DFT results

MnAu2Ge (space group Pmma, orthorhombic)
functional: r2SCAN
average volume per atom: 17.7 A^3/atom

NpAcK2O6 (space group P21/c, monoclinic)
functional: r2SCAN
average volume per atom: 17.3 A^3/atom

MnW2Ti (space group P4/nmm, tetragonal)
functional: r2SCAN
average volume per atom: 14.5 A^3/atom

SrN3Br (space group P21/m, monoclinic)
functional: r2SCAN
average volume per atom: 18.3 A^3/atom

MnYC2 (space group P63/mmc, hexagonal)
functional: r2SCAN
average volume per atom: 12.4 A^3/atom

C13H10N4 (space group Cc, monoclinic)
functional: r²SCAN+rVV10
average volume per atom: 9.9 A^3/atom

Fe4YbGe2 (space group P42/mnm, tetragonal)
functional: r2SCAN
average volume per atom: 15.2 A^3/atom
observed: volume = 14.47 Å³/atom (diffraction)

LiTcO2F4 (space group P-421m)
functional: r²SCAN+rVV10
average volume per atom: 11.6 A^3/atom